{"compound": "orthorhombic ZnAs", "method": "DFT-HSE06", "theoretical electronic band gap [eV]": 0.90, "lab value": "band gap = 0.9 eV (diffuse reflectance)"}
{"compound": "tetragonal SrZn2N2", "space_group": "I41/amd, tetragonal", "method": "r2SCANh", "theoretical electronic band gap [eV]": 2.55, "lab value": "SrZn2N2 (P-3m1): band gap = 1.6 eV (powder)"}
{"compound": "magnesite (MgCO3)", "space_group": "R-3c", "method": "DD-r2SCANH", "theoretical electronic band gap [eV]": 9.73}
{"compound": "cubic Mg3PN", "space_group": "Pm-3m, cubic", "method": "r2SCAN+rVV10", "theoretical electronic band gap [eV]": 2.16}
{"compound": "RbNaMg3O4", "space_group": "Cm", "method": "DFT-HSE06", "theoretical electronic band gap [eV]": 4.22}
{"compound": "6H-Ba3CaRu2O9", "method": "DFT-r2SCAN", "theoretical electronic band gap [eV]": 1.43}
{"compound": "double perovskite Ca2FeOsO6", "method": "DFT-r2SCAN", "theoretical electronic band gap [eV]": 0.98, "lab value": "band gap = 1.2 eV"}
{"compound": "trigonal CaCd2As2", "space_group": "P-3m1, trigonal", "method": "DFT-HSE06", "theoretical electronic band gap [eV]": 1.02}
{"compound": "monoclinic LiBO2", "space_group": "Cc, monoclinic", "method": "GW (G0W0@r2SCAN)", "theoretical electronic band gap [eV]": 11.76, "lab value": "LiBO2 (P21/c): optical gap = 7.56 eV (vacuum-UV transmission cutoff)"}
{"compound": "orthorhombic Na5Ag2F8", "space_group": "Immm, orthorhombic", "method": "DFT-r2SCAN", "theoretical electronic band gap [eV]": 0.00}
{"compound": "tetragonal CaLa2Se4", "space_group": "I-42d, tetragonal", "method": "r2SCAN+rVV10", "theoretical electronic band gap [eV]": 2.15}
{"compound": "rocksalt CaTe", "space_group": "Fm-3m, cubic", "system": "no spin", "method": "DFT-r2SCAN", "theoretical electronic band gap [eV]": 1.96, "lab value": "CaTe (Fm-3m): optical gap = 4.1 eV"}
{"compound": "CsNbBr3", "space_group": "P63/mmc", "method": "DFT-HSE06", "theoretical electronic band gap [eV]": 2.28}
{"compound": "tetragonal Mg2SiSe4", "space_group": "I-42m, tetragonal", "method": "DD-r2SCANH with spin-orbit coupling", "theoretical electronic band gap [eV]": 4.62}
{"compound": "SrHBr", "space_group": "P4/nmm", "method": "DFT-PBE", "theoretical electronic band gap [eV]": 3.83}
{"compound": "Eu2CrO4", "space_group": "I4/mmm", "method": "r2SCAN+rVV10", "theoretical electronic band gap [eV]": 0.00}
{"compound": "tetragonal ReGaSi", "space_group": "I4mm, tetragonal", "method": "DFT-r2SCAN", "theoretical electronic band gap [eV]": 0.27}
{"compound": "orthorhombic LuB2C2", "space_group": "Pbam, orthorhombic", "system": "no spin", "method": "DFT-r2SCAN", "theoretical electronic band gap [eV]": 0.00, "lab value": "LuB2C2 (phase not stated): band gap = 0 eV (a metal, no gap)"}
{"compound": "monoclinic RbP3O8", "space_group": "C2, monoclinic", "method": "DD-r2SCANH with spin-orbit coupling", "theoretical electronic band gap [eV]": 10.19}
{"compound": "hexagonal NaSnP", "space_group": "P63mc, hexagonal", "method": "vdW-DF3-opt2", "theoretical electronic band gap [eV]": 0.52, "lab value": "band gap = 0.95 eV (powder, diffuse reflectance)"}
{"compound": "rhombohedral Ag2SnBr6", "space_group": "R-3, rhombohedral", "method": "r2SCAN+rVV10", "theoretical electronic band gap [eV]": 1.34}
{"compound": "orthorhombic LaCrO4F", "space_group": "Pnma, orthorhombic", "system": "start: HSE06", "method": "GW (G0W0@HSE06)", "theoretical electronic band gap [eV]": 5.33}
{"compound": "MgSiF6", "space_group": "Fm-3m", "method": "DD-RSH-CAM", "theoretical electronic band gap [eV]": 15.36}
{"compound": "hexagonal SmZnGa", "space_group": "P63/mmc, hexagonal", "method": "DFT-r2SCAN", "remark": "4f levels left out", "theoretical electronic band gap [eV]": 0.00}
{"compound": "monoclinic Lu2WO6", "space_group": "C2/c, monoclinic", "method": "DFT-HSE06", "theoretical electronic band gap [eV]": 3.71}
{"compound": "TlCu2Br3", "space_group": "Cmcm", "method": "HSEsol", "theoretical electronic band gap [eV]": 3.08}
{"compound": "Sr4ZnRe2O12", "space_group": "R-3m", "method": "DFT-HSE06", "theoretical electronic band gap [eV]": 3.28}
{"compound": "orthorhombic Na6Pt3H10", "space_group": "Fmmm, orthorhombic", "method": "DFT-r2SCAN", "theoretical electronic band gap [eV]": 1.86}
{"compound": "NaFeCl4", "space_group": "Cmcm", "method": "r2SCAN+rVV10", "theoretical electronic band gap [eV]": 2.26}
{"compound": "Rb3SrTlSn3", "space_group": "Cmc21", "method": "DFT-HSE06", "theoretical electronic band gap [eV]": 0.76}
{"compound": "tetragonal CsTaF6", "space_group": "P42/mcm, tetragonal", "method": "DFT-HSE06", "theoretical electronic band gap [eV]": 8.67}
{"compound": "half-Heusler ScNiSb", "space_group": "F-43m, cubic", "method": "DFT-HSE06", "theoretical electronic band gap [eV]": 0.40, "lab value": "band gap = 0.38 eV (Arrhenius fit of resistivity)"}